rhombohedral Cd₃Zn₂S₃Se₂ (R3m) by r2SCAN meta-GGA -> a-axis length 4.091 angstrom, c-axis lattice parameter 50.28 angstrom, crystal density 4.936 g/cm^3, average nearest-neighbor distance ⟨d_NN⟩ 2.440 angstrom
monoclinic Bi₂Sb₂SSeTe₄ (Cm), +2% strain applied along the [001] axis by r2SCAN+D3(BJ) -> a-axis length 20.06 angstrom, length of lattice vector b 4.217 angstrom, c-axis lattice parameter 7.487 angstrom, crystal density 6.776 g/cm^3, average nearest-neighbor distance ⟨d_NN⟩ 2.912 angstrom, d_min(S–first shell) 2.594 angstrom
hexagonal Ag₂Al (P6̄2m) by GGA-PBEsol -> a-axis length 7.652 angstrom, c-axis lattice parameter 2.853 angstrom, crystal density 8.357 g/cm^3, average nearest-neighbor distance ⟨d_NN⟩ 2.727 angstrom; vs observed: Ag2Al (Mg type (hP2), P63/mmc): density 8.12 g/cm³
trigonal Cd₃Zn₃SeTe₅ (P3m1), 1 GPa by HSE06 hybrid DFT -> a-axis length 4.394 angstrom, c-axis lattice parameter 21.85 angstrom, crystal density 5.682 g/cm^3, average nearest-neighbor distance ⟨d_NN⟩ 2.668 angstrom, d_min(Se–first shell) 2.463 angstrom, distance from Se to its farthest first-shell neighbor 2.619 angstrom
rhombohedral ordered InSe₀.₇₅S₀.₂₅ (R3m), 0.5 GPa by r2SCAN+D3(BJ) -> a-axis length 3.971 angstrom, c-axis lattice parameter 49.56 angstrom, crystal density 5.359 g/cm^3, average nearest-neighbor distance ⟨d_NN⟩ 2.608 angstrom, d_min(S–first shell) 2.544 angstrom, distance from S to its farthest first-shell neighbor 2.544 angstrom
CsH (R3m) by r2SCAN meta-GGA -> a-axis length 4.380 angstrom, c-axis lattice parameter 23.13 angstrom, crystal density 3.471 g/cm^3, average nearest-neighbor distance ⟨d_NN⟩ 3.170 angstrom; vs observed: CsH (rock salt, Fm-3m): density 3.41 g/cm³ (X-ray density)
BaSrCrTaO6 (F-43m), at 8 GPa by HSE06 hybrid DFT (remark: not the ground state) -> a-axis length 7.856 angstrom, crystal density 7.588 g/cm^3, average nearest-neighbor distance ⟨d_NN⟩ 2.127 angstrom, d_min(O–first shell) 1.964 angstrom, distance from O to its farthest first-shell neighbor 1.964 angstrom, ΔV/V_0 -3.976 %
orthorhombic CsYZnSe₃ (Cmcm) by r2SCAN meta-GGA -> a-axis length 4.156 angstrom, length of lattice vector b 16.06 angstrom, c-axis lattice parameter 10.98 angstrom, crystal density 4.748 g/cm^3, average nearest-neighbor distance ⟨d_NN⟩ 2.731 angstrom, average nearest-neighbor distance around Zn (CN = 4) 2.494 angstrom; vs observed: a = 4.141, b = 15.815, c = 10.928 Å (153 K, diffraction, on the paper's own axes), density 4.864 g/cm³ (orthorhombic, single crystal, 153 K, X-ray density)